First-principles data

FeCoAl₂ [I4/mmm] by r2SCAN → largest atomic moment 1.96 μB, magnetisation 0.00 T, size of the spin polarisation at Fermi level 0.00 %
α-MoB by r2SCAN → volume 10.3 Å³ per atom [measured: volume 10.23 Å³/atom (diffraction)]
Cd₃NiCr₈S₁₆ [Cmc2₁] by r2SCAN → energy of formation -0.97 eV per atom
BeSn₂N₂ [P2₁] by r²SCAN+rVV10 → energy of formation -0.24 eV per atom
SrTa₂H₆ [Fd-3m] by the RPA on the volume (on r²SCAN's orbitals) → volume by the RPA 9.86 Å³ per atom
Zn2(CO3)S [P2] by r²SCAN+rVV10 → energy of formation -1.39 eV per atom
YFe₂GeC [Cmcm], double counting: fixed, bands: pbesol, kelvin: 600 by PBEsol+DMFT at 600 K with a fixed double counting, paramagnetic → paramagnet's gap by DMFT 0.0 eV, mass enhancement by DMFT 2.10, electronic heat capacity coefficient γ by DMFT, per formula unit 40.8 mJ/(mol K²), paramagnet's largest lasting local moment along one axis by DMFT 0.80 μB, largest instantaneous local moment along one axis by DMFT 1.90 μB
ZnFeIn₂Ga₂O₇N [P3m1] by r²SCAN+U → shear modulus 67 GPa, Young's modulus 180 GPa
Pb₉Ti₅O₂₈ [P-1] by r²SCAN+U+rVV10 → volume 12.3 Å³ per atom
YPdRuO₅ [Pnma] by r2SCAN → density 6.08 g/cm³, energy above competing phases 146 meV/atom, cohesive energy 5.32 eV/atom
ErMnO₃ [R3] by r²SCAN+U → energy of formation -3.01 eV per atom
CoNi [Fd-3m] by r2SCAN → lead of the best altermagnetic order over the best other -200.8 meV per magnetic atom
ScMg3W6Si8 [P1] by r2SCAN → energy of formation -0.24 eV per atom
NiTiMoO₆ [P-1] by r²SCAN+U → energy of formation -2.16 eV per atom
Cs₃SmSb₂ [Pccm] by r²SCAN+rVV10 → volume 50.8 Å³ per atom
TiRuTeO₇ [C222₁] by r²SCAN+rVV10 → energy of formation -1.75 eV per atom